According to DFT-r2SCAN, Y3Pt2Ag3 (P-62m) has a V/N of 22 Å^3/atom. According to SevenNet-0 (machine-learned potential), tetragonal Sm<sub>2</sub>BiO<sub>2</sub> (I4/mmm) has a V/N of 22 Å^3/atom. According to MS0, cubic Rb<sub>2</sub>LiCdF<sub>6</sub> (Fm-3m) has a V/N of 15 Å^3/atom. At the DFT-r2SCAN level, Zn2Al2InMnS8 (C2/m) shows a V/N of 19 Å^3/atom. According to DFT-r2SCAN, Ag4Al3 (Cm) has a V/N of 17 Å^3/atom. According to DFT-HSE06, orthorhombic TaIr<sub>2</sub>Co (Ama2) has a V/N of 14 Å^3/atom. At the DFT-r2SCAN level, vacancy-ordered double perovskite cesium tellurium chloride (Fm-3m) shows a V/N of 33 Å^3/atom. In the lab, it shows a volume of 31.69 Å³/atom (diffraction). At the PET-OMAD-S (machine-learned potential) level, tetragonal Li<sub>2</sub>YLuPt<sub>2</sub>Ge<sub>2</sub> (P-4m2) shows a V/N of 17 Å^3/atom. According to DFT-PBEsol, orthorhombic PdGa<sub>3</sub> (Cmcm) has a V/N of 16 Å^3/atom. At the DFT-r2SCAN level, rhombohedral FrK<sub>2</sub>Ag<sub>3</sub>Bi<sub>2</sub> (R-3m) shows a V/N of 35 Å^3/atom. At the DFT-PBEsol level, tetragonal Nb<sub>2</sub>S (P4/nmm) shows a V/N of 16 Å^3/atom. According to MACE-MPA-0+D3(BJ) (machine-learned potential), cubic Li<sub>4</sub>Hf<sub>3</sub>TiRh<sub>4</sub>Pb<sub>4</sub> (P-43m) has a V/N of 16 Å^3/atom. According to SevenNet-0 (machine-learned potential), hexagonal KICl<sub>2</sub> (potassium dichloroiodate) (P6<sub>3</sub>/mmc) (remark: doubtful: it relaxed to a cell whose proportions differ from the given one's by over 8%) has a V/N of 44 Å^3/atom. When KICl2 (P21/c) is measured, the volume is 33.47 Å³/atom (diffraction). At the r²SCAN+D3(BJ)-ATM level, cubic Y<sub>6</sub>In<sub>2</sub>N (Fm-3m) shows a V/N of 25 Å^3/atom. According to DFT (LDA), monoclinic TaTiVSnS<sub>8</sub> (P2/m) has a V/N of 18 Å^3/atom. According to MACE-MPA-0 (machine-learned potential), PdAu5InSb (Amm2) has a V/N of 19 Å^3/atom. At the PET-MAD-S 1.6+D3(BJ) (machine-learned potential) level, trigonal GeBiTe<sub>3</sub> (P-31m) shows a V/N of 33 Å^3/atom. At the PET-OMat-S (machine-learned potential) level, tetragonal WPd<sub>6</sub>In (P4/mmm) shows a V/N of 16 Å^3/atom. According to r²SCAN+rVV10, tetragonal BaSrCa<sub>2</sub>Sb<sub>2</sub>O (I4mm) has a V/N of 29 Å^3/atom. At the DFT-PBEsol level, NdZnAsO (P4/nmm) shows a V/N of 17 Å^3/atom. According to DFT-PBEsol, orthorhombic Ti<sub>3</sub>GaO (Cmcm) has a V/N of 13 Å^3/atom. At the DFT-r2SCAN level, monoclinic LaY<sub>5</sub>Sb<sub>3</sub>As<sub>3</sub> (Cm) shows a V/N of 28 Å^3/atom. According to DFT-r2SCAN, hexagonal CoCu<sub>2</sub> (P-6m2) has a V/N of 11 Å^3/atom. According to PET-OMat-S (machine-learned potential), tetragonal RuPtNiAl<sub>3</sub> (P4mm) has a V/N of 13 Å^3/atom. According to r²SCAN+D3(BJ), trigonal Mg<sub>2</sub>Al<sub>2</sub>Se<sub>5</sub> (P-3m1) has a V/N of 23 Å^3/atom. At the DFT-r2SCAN level, tetragonal Mg<sub>2</sub>Zn<sub>3</sub>Te<sub>5</sub> (I-4m2) shows a V/N of 31 Å^3/atom. At the DFT-r2SCAN level, monoclinic Cu<sub>4</sub>Mg<sub>2</sub>TiSnS<sub>2</sub>Te<sub>6</sub> (Cm) shows a V/N of 27 Å^3/atom. At the PET-OMAD-S+D3(BJ) (machine-learned potential) level, orthorhombic RhAsTe (Pca2<sub>1</sub>) shows a V/N of 19 Å^3/atom. According to DFT-PBEsol, orthorhombic BaSr<sub>3</sub>V<sub>2</sub>O<sub>8</sub> (Amm2) has a V/N of 13 Å^3/atom. According to DFT-r2SCAN, tetragonal Ta<sub>4</sub>NiP (P4/mcc) has a V/N of 15 Å^3/atom. At the DFT-HSE06 level, monoclinic BaIrRh<sub>2</sub>In<sub>4</sub> (C2/m) shows a V/N of 23 Å^3/atom. According to WC, tetragonal Ag<sub>2</sub>BiSbF<sub>8</sub> (I4/mmm) has a V/N of 15 Å^3/atom.